{"formula": "monoclinic SnSH2", "sg": "Cm", "case": "on the lattice of GeSH2", "xc": "r2SCAN+rVV10", "remark": "doubtful: it relaxed to a cell whose proportions differ from the given one's by over 8%", "wavenumber of the lowest-lying optical phonon at the Brillouin zone centre (negative if imaginary) [cm⁻¹]": 98.87}
{"formula": "Sr2CuO3", "sg": "Immm", "experiment": "optical gap = 1.5 eV (roughly, the absorption edge, at an unstated temperature)", "xc": "optPBE-vdW", "calculated band-gap energy [eV]": 0.0}
{"formula": "WCu4Al3", "sg": "P4/mmm", "xc": "EAM (force field)", "c44 [GPa]": 57.17, "Poisson's ratio (Voigt–Reuss–Hill average)": 0.367, "longitudinal sound velocity vl (polycrystalline) [km/s]": 4.495, "transverse acoustic velocity vT in polycrystalline form [km/s]": 2.059, "Debye temperature ΘD from the average sound velocity [K]": 284.4}
{"formula": "rhombohedral VAlO2", "sg": "R-3m", "xc": "PBEsol", "formation energy per atom [eV per atom]": -2.0}
{"formula": "cubic Al4N3P", "sg": "P-43m", "xc": "r2SCAN", "formation energy per atom [eV per atom]": -1.1}
{"formula": "orthorhombic Fe6SnPb5", "sg": "Imm2", "xc": "SevenNet-l3i5 (machine-learned potential)", "transverse acoustic velocity vT in polycrystalline form [km/s]": 1.804, "Debye temperature ΘD from the average sound velocity [K]": 222.3}
{"formula": "rhombohedral Ga5N3As2", "sg": "R3m", "case": "on the lattice of Ga5N3P2", "xc": "r2SCAN", "wavenumber of the lowest-lying optical phonon at the Brillouin zone centre (negative if imaginary) [cm⁻¹]": 43.69}
{"formula": "trigonal YAlP2", "sg": "P3m1", "xc": "vdW-DF2", "hole eff. mass (directional harmonic avg.) [m_e]": 1.582}
{"formula": "RbCd4P2As", "sg": "P4/mmm", "xc": "sX-LDA", "calculated lowest direct band-gap energy E_dir [eV]": 0.568, "hole eff. mass (directional harmonic avg.) [m_e]": 0.160}
{"formula": "rhombohedral HfNbC", "sg": "R3m", "xc": "LDA", "formation energy per atom [eV per atom]": -0.6}
{"formula": "tetragonal InSc2Hf", "sg": "P4/mmm", "xc": "PBEsol", "average volume per atom [A^3/atom]": 22}
{"formula": "CsLiZnS2", "sg": "I-4m2", "xc": "rSCAN", "calculated band-gap energy [eV]": 3.2}